DFT results

Q: What does HSE06 hybrid DFT give for strontium manganese arsenide (SrMn<sub>2</sub>As<sub>2</sub>) (space group P-3m1)?
A: The length of lattice vector a is 4.343 angstrom and the c-axis length is 7.320 angstrom.
When SrMn2As2 (P-3m1) is measured, a = 4.296, c = 7.3 Å (trigonal CaAl2Si2-type, 300 K, hexagonal setting, powder XRD Rietveld).

Task: estimate the r2SCAN+D3 result for NaCrSi<sub>2</sub>O<sub>6</sub> (space group C2/c).
Answer: length of lattice vector a 9.551 angstrom, b-axis length 8.674 angstrom, c-axis length 5.258 angstrom and lattice angle β 107.56 deg
Experimentally, it has a = 9.579, b = 8.722, c = 5.267 Å (single crystal, 297 K, single-crystal X-ray diffraction, on the paper's own axes).

Q: What does optB88-vdW give for the Fe-Mn-Ga compound Fe<sub>2</sub>MnGa (space group Fm-3m)?
A: The length of lattice vector a is 5.676 angstrom.

Q: What does BLYP give for KAg<sub>2</sub>PS<sub>4</sub> (space group I-42m)?
A: The length of lattice vector a is 6.695 angstrom and the c-axis length is 9.078 angstrom.
Experiment gives it a = 6.598, c = 8.155 Å (single crystal, 293 K, single-crystal X-ray diffraction).

Task: estimate the r2SCAN meta-GGA result for eta-TiNi<sub>3</sub> (space group P6<sub>3</sub>/mmc).
Answer: length of lattice vector a 5.051 angstrom and c-axis length 8.231 angstrom
As measured, it has a = 5.101, c = 8.307 Å (D0_24).

Q: What does r2SCANh give for CuCd(SeO<sub>3</sub>)<sub>2</sub> (space group P2<sub>1</sub>/c)?
A: The length of lattice vector a is 7.476 angstrom, the b-axis length is 10.465 angstrom, the c-axis length is 7.282 angstrom and the lattice angle β is 93.94 deg.

Task: estimate the vdW-DF3-opt2 result for paramelaconite (Cu<sub>4</sub>O<sub>3</sub>).
Answer: length of lattice vector a 5.854 angstrom and c-axis length 9.851 angstrom
In the lab, Cu4O3 (I41/amd) shows a = 5.84, c = 9.93 Å (paramelaconite, tetragonal).

Q: What does revPBE+D3 give for barium magnesium niobium oxide (Ba<sub>3</sub>MgNb<sub>2</sub>O<sub>9</sub>) (space group P-3m1)?
A: The length of lattice vector a is 5.785 angstrom and the c-axis length is 7.099 angstrom.
Measurements on it find a = 5.776, c = 7.089 Å (hexagonal perovskite, ceramic, 298 K).

Q: What does vdW-DF3-opt2 give for tetragonal Fe2B (space group I4/mcm)?
A: The length of lattice vector a is 5.016 angstrom and the c-axis length is 4.196 angstrom.
Experiment gives Fe2B (I4/mcm) a = 5.11 Å (tetragonal).

Task: estimate the DFT (PBE) result for CdI2-type MgI<sub>2</sub> (space group P-3m1).
Answer: length of lattice vector a 4.208 angstrom and c-axis length 7.842 angstrom
As measured, it has a = 4.14, c = 6.9 Å (CdI2 type).

Q: What does r2SCANh give for strontium oxide (SrO<sub>2</sub>) (space group I4/mmm)?
A: The length of lattice vector a is 3.532 angstrom and the c-axis length is 6.649 angstrom.
In experiments on it, a = 5.03 Å (CaC2 type, larger face-centred tetragonal cell).

Q: What does vdW-DF3-opt2 give for B1 KH?
A: The length of lattice vector a is 5.599 angstrom.
Experiment gives it a = 5.71 Å (rock salt).

Q: What does r2SCAN+D4 give for Cs (space group Im-3m)?
A: The length of lattice vector a is 6.250 angstrom.
Measurements on it find a = 6.045 Å.

Q: What does DFT (PBE) give for rocksalt EuS (space group Fm-3m)?
A: The length of lattice vector a is 5.850 angstrom.
In experiments on it, a = 5.969 Å (rock salt).

Task: estimate the BEEF-vdW result for colquiriite-type LiSrAlF<sub>6</sub>.
Answer: length of lattice vector a 5.194 angstrom and c-axis length 10.390 angstrom
Experiment gives it a = 5.07, c = 10.19 Å (single crystal).

Task: estimate the r2SCAN meta-GGA result for palladium telluride (PdTe<sub>2</sub>) (space group P-3m1).
Answer: length of lattice vector a 4.070 angstrom and c-axis length 5.238 angstrom
In experiments on PdTe2 (P-3m1), a = 4.03, c = 5.12 Å.